SevenNet-0 (machine-learned potential) run on BaSrCoPdN in Imma (remark: doubtful: the cell and its end members may not have kept one structure) finished: enthalpy of mixing ΔH_mix from the P4/mmm end members Sr2CoPdN and Ba2CoPdN = 9.291 meV/atom
optB88-vdW run on TiTa2Nb2 in C2/m (remark: doubtful: it includes the strain energy of another functional's geometry) finished: E_f = 0.02 eV/atom
HSE06+D3 run on hydrogen in Pa-3 (remark: doubtful: the pseudopotential, basis or grid may have caused an error) finished: theoretical electronic band gap = 10.83 eV [measured: H2 (solid, P63/mmc): band gap = 15.0 eV (solid molecular hydrogen)]
DFT (PBEsol) run on GaAlNSb in Pmn21 finished: electronic density of states near the Fermi level (within about 0.2 eV) = 0.291 states/eV per atom
WC run on zincblende magnesium selenide, +1.2% [001]/[110] shear strain finished: theoretical electronic band gap = 2.47 eV [measured: unstrained MgSe (zinc blende, F-43m): band gap = 4.05 eV (300 K)]
r2SCAN meta-GGA run on KNaS2O5 in P21/m finished: Hill-averaged shear modulus GH = 4.21 GPa, VRH Young's modulus = 11.53 GPa, highest Gamma-point phonon wavenumber of the calculated cell = 1243 1/cm, Voigt-Reuss-Hill Poisson ratio ν_VRH = 0.370, longitudinal sound velocity vl (polycrystalline) = 3.095 km/s, aggregate shear-wave velocity VS = 1.407 km/s
DFT (PBEsol) run on Ba2NF in R-3m, (0001)-plane biaxial strain: +0.8% (remark: doubtful) finished: ⟨ε∞⟩ = 5.369, isotropically averaged refractive index n(λ → ∞) = 2.317
r2SCAN meta-GGA run on CaCo2Si2 in I4/mmm, -2.4% biaxial strain in the (001) plane finished: cell parameter a = 3.773 Å, cell length c = 10.09 Å, density = 4.953 g/cm^3, average distance from each atom to its closest neighbor = 2.377 Å, shortest bond length from Si to its first coordination sphere = 2.224 Å, maximum first-shell Si–neighbour separation r_max = 2.224 Å [measured: unstrained CaCo2Si2 (I4/mmm): a = 3.92, c = 9.92 Å]
SevenNet-l3i5+D3(BJ) (machine-learned potential) run on Sb2SnSe5 in P1, -2.4% (001) biaxial strain, out-of-plane dimension fixed (remark: without LO-TO splitting) finished: maximum zone-center phonon frequency (no LO-TO splitting) = 239 1/cm
PET-OMat-S (machine-learned potential) run on AlBN2 in P-4m2, under 5 GPa pressure finished: volume per atom = 8.0 Å³ per atom
DFT (PBEsol) run on CaCu2In in Pmma finished: Debye temperature from elastic constants = 283.8 K
HSE06 hybrid DFT run on ordered Ge0.5Si2.5C in Pmm2 (remark: doubtful) finished: theoretical electronic band gap = 0.21 eV
RPA@r2SCAN run on MgPd2Ga in P4/mmm finished: E_f = -0.73 eV/atom
DFT (PBEsol) run on InAl2P2Sb in I-4m2 finished: aggregate shear-wave velocity VS = 2.973 km/s, Debye temperature from elastic constants = 338.1 K
HSE06 hybrid DFT run on HfNbMoN3 in P312 finished: theoretical electronic band gap = 0.00 eV
HSE06 hybrid DFT run on LaPt2Sn in R-3m, in the unit cell of LaPt2Ga finished: electronic density of states near the Fermi level (within about 0.2 eV) = 0.482 states/eV per atom, avg. Fermi velocity vF = 6.902 10⁵ m/s
r2SCAN meta-GGA run on TiV2RuN4 in P-3m1 finished: electronic density of states near the Fermi level (within about 0.2 eV) = 0.428 states/eV per atom
revTPSS run on ordered In0.4Al0.6As in R3m (remark: doubtful: it includes the strain energy of another functional's geometry) finished: E_f = -0.32 eV/atom
TPSS run on MnRh2Al3 in P4/mmm, (110)-plane biaxial strain: +1% finished: electronic density of states near the Fermi level (within about 0.2 eV) = 0.310 states/eV per atom, spin polarization near the Fermi level = 0.32 %, maximum atom-resolved spin moment = 2.427 Bohr magnetons
DFT (PBEsol) run on Na2HgTe2 in P21/m, in the unit cell of In2HgTe2 finished: average distance from each atom to its closest neighbor = 3.069 Å, average Na-site bond length (6 nearest neighbors) = 3.211 Å
optPBE-vdW run on YCuP in P-6m2 finished: theoretical electronic band gap = 0.00 eV
HSE06 hybrid DFT run on Mg2Pd2Al in Immm finished: E_f = -0.77 eV/atom
optB88-vdW run on Mg3Y6Cu2Ni in Cmmm, -0.5% biaxial strain in the (010) plane finished: electronic density of states near the Fermi level (within about 0.4 eV) = 0.859 states/eV per atom
DFT (PBEsol) run on ordered Ta0.5Nb0.5 in Cmmm (remark: without LO-TO splitting) finished: maximum zone-center phonon frequency (no LO-TO splitting) = 167 1/cm
r2SCAN meta-GGA run on Ag2W3Mo3O16 in C2 finished: density = 7.772 g/cm^3, average distance from each atom to its closest neighbor = 1.895 Å, cell parameter a = 9.546 Å, b = 11.59 Å, cell length c = 6.931 Å, conventional-cell β = 133.1 degrees
DD-RSH-CAM run on wurtzite BeO in P63mc, -1% biaxial strain in the (10-10) plane finished: theoretical electronic band gap = 12.10 eV [measured: unstrained BeO (wurtzite, P63mc): band gap = 10.6 eV]
MACE-MPA-0 (machine-learned potential) run on HfTi2GeO8 in Cmm2 finished: E_f = -2.92 eV/atom
DFT-LDA run on Ni2GaAl in P4/mmm finished: volume per atom = 11.5 Å³ per atom
rSCAN run on WAlO4 in Cmmm, +3.6% (010) biaxial strain, out-of-plane dimension fixed finished: theoretical electronic band gap = 0.00 eV
rigid-ion Morse (force field) run on Ba2ZnO3 in Immm finished: volume per atom = 16.6 Å³ per atom [measured: Ba2ZnO3 (C2/c): volume = 17.36 Å³/atom (diffraction)]
r2SCAN+D3(BJ)+SOC run on HfMo2CN2 in I4mm finished: E_f = -0.73 eV/atom
DFT-LDA run on LiYRhAs in F-43m finished: volume per atom = 15.6 Å³ per atom